Calculated properties

Task: estimate the DFT-LDA result for trigonal GeSc$_4$Te$_7$ in P$\bar{3}$m1, No. 164.
Answer: elastic constant C33 54.48 GPa, elastic constant C44 16.60 GPa and Poisson's ratio (Hill average) 0.243

Task: estimate the DFT (PBEsol) result for hexagonal Al$_3$Mg$_2$La in P6/mmm, No. 191 (with the lattice vectors of LaPd$_2$Al$_3$).
Answer: elastic constant C33 226.7 GPa, elastic constant C44 76.72 GPa, Poisson's ratio (Hill average) 0.247, longitudinal speed of sound in a polycrystal 7.032 km/s, transverse speed of sound in a polycrystal 4.075 km/s and elastic Debye temperature 511.8 K

Task: estimate the PBE+D3(BJ) result for tetragonal Zn$_3$S$_2$Se in I$\bar{4}$m2, No. 119.
Answer: elastic constant C33 95.98 GPa, elastic constant C44 42.66 GPa, Poisson's ratio (Hill average) 0.313, longitudinal speed of sound in a polycrystal 4.976 km/s, transverse speed of sound in a polycrystal 2.598 km/s and elastic Debye temperature 315.6 K

Measurements on MgO (Fm-3m) find a Poisson's ratio of 0.18 (295 K, Voigt-Reuss-Hill average of measured elastic constants), a longitudinal speed of sound of 9.5 km/s (298 K), a transverse speed of sound of 6.03 km/s and a Debye temperature of 946 K (calorimetric, low-temperature limit).
Q: What does DFT (PBEsol) give for wurtzite MgO in P6$_3$mc, No. 186?
A: The elastic constant C33 is 105.4 GPa, the elastic constant C44 is 61.56 GPa, the Poisson's ratio (Hill average) is 0.339, the longitudinal speed of sound in a polycrystal is 7.722 km/s, the transverse speed of sound in a polycrystal is 3.811 km/s and the elastic Debye temperature is 559.0 K.

Q: What does DFT (PBE) give for Ga4P2AsSb in P-42m?
A: The elastic constant C33 is 101.6 GPa, the elastic constant C44 is 49.66 GPa, the Poisson's ratio (Hill average) is 0.232, the Vickers hardness (empirical estimate) is 6.153 GPa, the longitudinal speed of sound in a polycrystal is 4.980 km/s and the transverse speed of sound in a polycrystal is 2.941 km/s.

Q: What does DFT (PBEsol) give for chalcopyrite MgSiAs$_2$?
A: The elastic constant C33 is 68.01 GPa, the elastic constant C44 is 40.95 GPa, the Poisson's ratio (Hill average) is 0.311, the longitudinal speed of sound in a polycrystal is 5.239 km/s, the transverse speed of sound in a polycrystal is 2.742 km/s and the elastic Debye temperature is 319.4 K.

In experiments on Ga2CdS4 (phase not stated), the Debye temperature is 394 K (100 K, calorimetric, effective value from heat capacity at the stated temperature).
Task: estimate the AM05 result for defect chalcopyrite Ga$_2$CdS$_4$.
Answer: elastic constant C33 54.18 GPa, elastic constant C44 32.84 GPa, Poisson's ratio (Hill average) 0.256, longitudinal speed of sound in a polycrystal 4.128 km/s, transverse speed of sound in a polycrystal 2.363 km/s and elastic Debye temperature 276.2 K

Task: estimate the DFT (PBE) result for tetragonal BiLiGe$_2$O$_6$ in P4/mmm, No. 123.
Answer: elastic constant C33 258.1 GPa, elastic constant C44 99.47 GPa, Poisson's ratio (Hill average) 0.273, longitudinal speed of sound in a polycrystal 6.519 km/s, transverse speed of sound in a polycrystal 3.643 km/s and elastic Debye temperature 544.0 K

As measured, CdS (P63mc) has a C33 of 94.1 GPa (hexagonal, single crystal, 298 K), a C44 of 14.7 GPa (hexagonal, single crystal, 293 K, ultrasonic), a Poisson's ratio of 0.38 (hexagonal, polycrystal, 293 K), a longitudinal speed of sound of 4.24 km/s (wurtzite), a transverse speed of sound of 1.76 km/s and a Debye temperature of 215 K (from elastic constants, low-temperature limit, T = 0).
Task: estimate the PBEsol+D3(BJ) result for wurtzite CdS in P63mc.
Answer: elastic constant C33 107.7 GPa, elastic constant C44 13.26 GPa, Poisson's ratio (Hill average) 0.403, longitudinal speed of sound in a polycrystal 4.280 km/s, transverse speed of sound in a polycrystal 1.725 km/s and elastic Debye temperature 202.2 K

In experiments on Ga2Au (Fm-3m), the Debye temperature is 140 K (from 197Au recoil-free fraction, Mössbauer recoil-free fraction).
Q: What does DFT (PBE) give for trigonal Ga$_2$Au in P$\bar{3}$m1, No. 164?
A: The elastic constant C33 is 151.2 GPa, the elastic constant C44 is 41.09 GPa, the Poisson's ratio (Hill average) is 0.343, the longitudinal speed of sound in a polycrystal is 3.111 km/s, the transverse speed of sound in a polycrystal is 1.520 km/s and the elastic Debye temperature is 191.4 K.

Task: estimate the DFT (PBEsol) result for Zn4SSe2Te in P3m1.
Answer: elastic constant C33 121.8 GPa, elastic constant C44 22.60 GPa, Poisson's ratio (Hill average) 0.307, longitudinal speed of sound in a polycrystal 4.340 km/s, transverse speed of sound in a polycrystal 2.289 km/s and elastic Debye temperature 268.4 K

Q: What does DFT-LDA give for alpha-AlAgO$_2$?
A: The elastic constant C33 is 550.2 GPa, the elastic constant C44 is 21.36 GPa and the Poisson's ratio (Hill average) is 0.337.